First-principles data

| Compound | Space group | System | Method | Remark | Result | lab value |
|---|---|---|---|---|---|---|
| Pb2O3 | P21/c | - | PBE0 | - | volume 15.6 Å³ per atom | volume = 15.28 Å³/atom (diffraction) |
| alpha-beryllium chloride | Ibam, No. 72 | - | revPBE | it relaxed far from the starting structure | volume 41.0 Å³ per atom | volume = 22.58 Å³/atom (diffraction) |
| orthorhombic LiMnPO4 (lithium manganese phosphate) | Pnma, No. 62 | - | DFT-PBEsol | - | lattice constant a 10.372 Å; lattice constant b 6.063 Å; lattice constant c 4.721 Å | a = 10.46, b = 6.1, c = 4.744 Å (diffraction, on the paper's own axes) |
| rhombohedral Bi2MnTe4 (manganese bismuth telluride) | R-3m, No. 166 | - | optB88-vdW | - | energy of formation -0.18 eV per atom | - |
| YAB (YAB) | - | - | optB86b-vdW | - | calculated least direct gap 5.52 eV | optical gap = 7.5 eV (ultraviolet transmission cutoff) |
| Ni2Mo3O8 | P63mc | - | PBE+U | - | net moment 0.00 μB per atom | - |
| cervantite (antimony tetroxide) | - | - | r2SCANh | - | calculated band gap 3.38 eV | band gap = 3.26 eV (powder, UV-vis absorption at room temperature) |
| Ni3Ti-type HfPd3 | - | - | vdW-DF-cx | - | lattice constant a 5.591 Å; lattice constant c 9.170 Å | a = 5.593, c = 9.193 Å (D0_24) |
| tetragonal Hf3Si2 | P4/mbm, No. 127 | - | B3LYP | - | energy of formation -0.67 eV per atom | - |
| franklinite (zinc ferrite) | - | - | DFT-HSE06 | - | highest phonon at Γ with LO-TO splitting 679 cm⁻¹ | - |
| alpha-V2O5 | Pmmn | on the r2SCAN+rVV10 structure | DD-r2SCANH | - | calculated band gap 3.73 eV | optical gap = 2.47 eV (orthorhombic alpha-V2O5, powder, UV-Vis absorption) |
| perovskite potassium cobalt fluoride | - | - | r2SCAN+D3 | - | lattice constant a 4.038 Å | a = 4.07 Å |
| monoclinic BeAl6O10 (beryllium hexaaluminate) | P21/c, No. 14 | - | SCAN | - | energy of formation -3.33 eV per atom | BeAl6O10 (phase not stated): formation enthalpy = -5619.1 kJ/mol (298 K) |
| rhombohedral GdFe3(BO3)4 (gadolinium iron borate) | R32, No. 155 | - | r2SCANh | - | calculated least direct gap 3.27 eV | - |
| monoclinic SnGeS3 | P21/c, No. 14 | - | DFT (LDA) | - | lattice constant a 7.022 Å; lattice constant b 9.827 Å; lattice constant c 6.786 Å; cell angle β 105.10 degrees | b = 10.22, c = 6.873 Å (on the paper's own axes) |
| tetragonal TlGaTe2 (thallium gallium telluride) | I4/mcm, No. 140 | - | DFT-PBE | - | energy of formation -0.37 eV per atom | - |
| monoclinic Hg2SO4 (mercurous sulfate) | P2/c, No. 13 | - | PET-OMATPES (a learned potential that was trained on r2SCAN), at its own relaxed structure and not DFT's | - | volume 16.8 Å³ per atom | volume = 16.59 Å³/atom (295 K, diffraction) |
| Ni3S2 | R32 | - | HSEsol | - | energy of formation -0.47 eV per atom | formation enthalpy = -216.3 kJ/mol (hexagonal, 298 K) |
| A15 niobium-tin | Pm-3n, No. 223 | - | r2SCAN+rVV10, corrected for spin-orbit coupling | - | energy of formation -0.25 eV per atom | NbSn0.3333 (alloy, Pm-3n): formation enthalpy = -0.1678 eV/atom (298 K, Knudsen effusion mass spectrometry at high temperature) |
| orthorhombic SbSeI (antimony selenoiodide) | Pnma, No. 62 | - | rVV10 | - | volume 33.2 Å³ per atom | volume = 31.15 Å³/atom (diffraction) |
| monoclinic KBaB5O9 | P21/c, No. 14 | - | DFT-r2SCAN | - | volume 12.6 Å³ per atom | volume = 12.29 Å³/atom (296 K, diffraction) |
| NaCl-type thorium monocarbide | - | - | AM05 | - | volume 18.5 Å³ per atom | - |
| tetragonal HoVO4 (holmium orthovanadate) | I41/amd, No. 141 | - | vdW-DF2 | - | isotropic shear modulus 50.6 GPa; isotropic Young's modulus 134 GPa; isotropic Poisson's ratio 0.325; elastic constant C11 236 GPa; elastic constant C12 44.4 GPa; elastic constant C13 79.9 GPa | C11 = 246.4 GPa |
| rhombohedral ReCl3 (rhenium trichloride) | R-3m, No. 166 | - | vdW-DF3-opt2 | - | calculated band gap 0.88 eV | - |